Calculated properties

[vdW-DF3-opt2] 1T-PtS2 [P-3m1], +2.25% shear strain between [1-100] and [0001] (remark: doubtful: it relaxed to a cell whose proportions differ from the given one's by over 8%; without LO-TO splitting): highest zone-center phonon = 328 cm⁻¹; vs experiment: PtS2 (P-3m1): highest zone-centre phonon = 343 cm⁻¹ (film, Raman)